Crystal	Symmetry	System	Theory	Result	observed
BeAg2SiTe4	I-4	-	r2SCAN+rVV10	volume per atom 28 Å3/atom	-
SbTeSe3	P-1	(011) surface	r2SCAN+rVV10	surface formation energy 0.2 J/m^2	-
antiperovskite InLa3O	-	-	r2SCAN+rVV10	volume per atom 26 Å3/atom	-
Sn3Pb	P-4m2	-	r2SCAN+rVV10	volume per atom 36 Å3/atom	-
niobium tin carbide MAX phase	-	-	r²SCAN	modulus of rigidity 83.5 GPa; Young's modulus E 215 GPa	Young's modulus 216 GPa
Sc2ZnO4 spinel	-	temperature: 300	HSE	component of the lattice thermal conductivity tensor along c at room temperature (DFT-HSE06, BTE) 15.17 W m⁻¹ K⁻¹	-
CaSnO3	I4/mcm	-	r²SCAN	volume per atom 13 Å3/atom	CaSnO3 (Pm-3m): volume 10.97 Å³/atom (diffraction)
PtRb2Cl2F4	I4/mmm	-	HSE	calculated energy gap 3.3 eV	-
AlY2LiO	P4/mmm	-	HSE	calculated energy gap 0.0 eV	-
Al2La2Ge3	C2/m	-	r2SCAN+rVV10	modulus of rigidity 40 GPa; Young's modulus E 101 GPa	-
Bi2PdO4	P4/ncc	-	r²SCAN	magnetic moment per atom 0.0 μB/atom	-
Na2ZnGeO4	P2/m	temperature: 300, grain: 20	r²SCAN	lattice thermal conductivity along the c axis at room temperature (BTE, r2SCAN) 4.93 W m⁻¹ K⁻¹	-
P4Se5	P21	-	r2SCAN+rVV10	density ρ 3.61 g/cc; energy above the convex hull of competing phases 17 meV/atom; cohesive energy 3.13 eV per atom	-
Fe4MnZnO8	F-43m	-	Boltzmann equation in r2SCAN+U	proportion of κ_lat due to intermode phonon tunnelling at room temperature (Boltzmann transport, r²SCAN+U) 2.84 %; mean relative phonon linewidth at room temperature (BTE, r2SCAN+U) 1.85 %	-
Zn3Li2F8	C2/m	-	r²SCAN	volume per atom 11 Å3/atom	-
Chevrel-phase YMo6S8	R-3	-	r²SCAN	magnetic moment per atom 0.0 μB/atom	-